Computed values

When Co8CN3 (C2/m) is calculated with DFT-PBEsol, the mean density of states in a window of roughly ±0.4 eV centred on E_F is 0.882 states/eV per atom and the ΔE_mix vs. Pnnm Co₂N and Pnnm Co₂C is -7.545 meV per atom.
We ran DFT-r2SCAN on Rh substituting for Nb (Rh_Nb) in pyrochlore calcium pyroniobate (1/8 substitution) and found that its cell length a is 10.40 Å, its avg. dopant–NN distance (6 neighbors) is 1.952 Å and its relative change in volume per atom is -0.932 %.
When the (100) surface of MgZnTe2 (Pna21) (11.4 Å film) is calculated with r2SCAN+D3(BJ)+SOC (remark: doubtful: it includes the strain energy of another functional's geometry), the surface formation energy is 0.42 J/m².
We ran DFT-HSE06 on Bi substituting for Hg (Bi_Hg) in Cu2 Hg1 S4 Si1 (Pmn2₁) (1/4 substitution) (remark: doubtful: a missing or small moment may come from starting with too little spin, or none) and found that its calculated largest energy gap near the Fermi level is 1.560 eV and its calculated gap between the highest occupied and lowest unoccupied levels is 0.000 eV.
We ran DFT-r2SCAN on Fe substituting for Ga (Fe_Ga) in niobium gallium carbide MAX phase (P6₃/mmc) (dopant: Fe, 25%) and found that its mean density of states in a window of roughly ±0.4 eV centred on E_F is 0.410 states/eV per atom, its degree of spin polarisation around E_F is -4.58 %, its total spin moment m_s of the cell is 1.613 μ_B and its largest local spin magnetic moment μ_spin is 2.237 μ_B.
We ran DFT-PBEsol on a (1 0 0)-oriented surface of As1 Cu1 Pd6 (I4/mmm) (film 4.0 angstroms in thickness) and found that its surface formation energy is 1.52 J/m².
We ran DFT-r2SCAN on a neutral vacant Zn site (Va_Zn) in Ge2 O6 Sn1 Zn1 (R3) (calculated in a cell of 40 atoms) and found that its mean density of states in a window of roughly ±0.4 eV centred on E_F is 0.091 states/eV per atom.
When the (001) surface of TaNb4Se2S2 (C2/m) (6.9 Å film) is calculated with DFT-r2SCAN, the average nearest-neighbor distance is 2.562 Å, the height difference between the highest and lowest nuclei in the film is 4.922 Å and the shortest interatomic distance is 2.492 Å.
When a neutral Nb-on-W antisite (Nb_W) (site 2 of 3) in Nb1 W7 (R3̄m) (32-atom supercell, Nb-rich conditions) is calculated with SG4 (remark: doubtful: it includes the strain energy of another functional's geometry), the E_form is -0.29 eV.
When Li substituting for Cu (Li_Cu) in Au1 Cu3 (P6₃/mmc) (1/18 substitution) is calculated with DFT-PBEsol, the mean density of states in a window of roughly ±0.4 eV centred on E_F is 0.321 states/eV per atom.
We ran DFT-PBEsol on Pt5 Rh4 (I4/mmm) and found that its formation enthalpy is -0.02 eV atom⁻¹.
When a (1 0 0)-oriented surface of Fe1 Ni1 Ti4 (Cmmm) (film 8.4 angstroms in thickness) is calculated with DFT-HSE06, the mean density of states in a window of roughly ±0.2 eV centred on E_F is 0.525 states/eV per atom.
When Pt substituting for Ni (Pt_Ni) in Ni3 Se4 V1 (P4̄3m) (1/12 substitution) is calculated with DFT-HSE06 (remark: doubtful: the cells may differ in a second way, such as a distortion that only some of them made, so their differences needn't come from the stated change), the substitutional energy is -0.37 eV.
We ran HSE06+D3(BJ) on a sheet of ZrW2O8 (P-3m1) (1 layer) and found that its calculated minimum direct band gap is 5.061 eV. When bulk ZrW2O8 (P213) is measured, the band gap is 4.0 eV.
We ran PET-OMat-S (machine-learned potential) on As8 Ge1 Si2 Sn1 Zn4 (P1) and found that its formation enthalpy is -0.13 eV atom⁻¹.
We ran DFT-PBEsol on a neutral Ti vacancy (5-fold site) in Ti5P3 (P63/mcm) (32-atom cell) and found that its mean density of states in a window of roughly ±0.4 eV centred on E_F is 0.755 states/eV per atom.
When Pd substituting for Pt (Pd_Pt) (next to 8 Fe and 4 Pt) in Fe5 Pt3 (Cmmm) (1/12 substitution) is calculated with DFT-r2SCAN, the substitutional energy is 0.35 eV.
We ran DFT-PBEsol on Ni5PdAgBi (Amm2) and found that its net magnetization is 0.14 Bohr magnetons per atom.
When Si substituting for P (Si_P) in La1 P1 S1 (Pnma) (dopant: Si, 12.5%) is calculated with mBEEF (remark: doubtful: the moment doesn't fit the electron count, so bands are partly filled on this k-mesh), the total spin moment m_s of the cell is 0.877 μ_B and the largest local spin magnetic moment μ_spin is 0.124 μ_B.
When Ge substituting for Sn (Ge_Sn) (site 1 of 3) in Ba2 Cu1 Sn4 Zn3 (C222) (1/12 substitution) is calculated with PET-MAD-S 1.6 (machine-learned potential), the substitutional energy is 0.24 eV.
We ran DFT-r2SCAN on Ag2 Sc2 Se5 Sr2 Te1 (Cm) and found that its formation enthalpy is -1.55 eV atom⁻¹.
We ran mBJ on Be substituting for Li (Be_Li) in ferroelectric lithium tantalate (1/8 substitution) (remark: doubtful) and found that its total spin moment m_s of the cell is 0.377 μ_B and its largest local spin magnetic moment μ_spin is 0.115 μ_B.
When molybdenum dioxide (MoO₂) (Fm3̄m) is calculated with DFT-HSE06, the net magnetization is 0.67 Bohr magnetons per atom.
When N substituting for O (N_O) in Ba3 Bi1 Na1 O6 (R3̄c) (1/24 substitution) is calculated with SevenNet-l3i5 (machine-learned potential), the substitutional energy is 4.69 eV.